First-principles data

We ran r2SCAN on Sr₇V₂H₂O₉ [Immm] and found that its volume per atom is 14.3 Å³ per atom.
We ran PBE on LaAg₂Sn [Fm-3m] and found that its calculated density is 8.23 g/cc, its E_coh per atom is 3.53 eV/atom and its DOS at EF is 0.47 per eV per atom.
When Cs₄CuHgO₄ [C2/c] is calculated with r2SCAN+rVV10 (remark: the magnetic order is undecided), the maximum on-site magnetic moment is 0.57 Bohr magnetons, the saturation magnetization is 0.04 T and the energy gain of the FM state over the most stable alternative spin configuration is 0.0 meV per magnetic atom.
We ran PBEsol on K₂LiCoH₆ [Fm-3m] and found that its calculated density is 2.28 g/cc.
We ran r2SCAN+U on CoNb2O6 [P42/mnm] and found that its volume per atom is 11.5 Å³ per atom. When CoNb2O6 (Pbcn) is measured, the volume is 11.32 Å³/atom (diffraction).
We ran HSE06 on Tl2Cd3Se4 [P-4m2] and found that its calculated lowest direct bandgap is 2.21 eV.
When CsSH [I4/m] is calculated with the RPA on formation and cohesion (on PBEsol's orbitals), the energy of formation from the elements within the RPA is -0.95 eV/atom and the atomisation energy per atom within the random phase approximation (RPA) is 2.85 eV/atom. When CsSH (Pm-3m) is measured, the formation enthalpy is -0.909 eV/atom (298 K).
We ran r2SCAN on Re3B [Cmcm] and found that its calculated density is 19.20 g/cc, its energy above the lowest-energy combination of other phases is -25 meV per atom, its E_coh per atom is 7.43 eV/atom and its DOS at EF is 0.54 per eV per atom. When it is measured, the density is 19.36 g/cm³ (orthorhombic, theoretical density from lattice).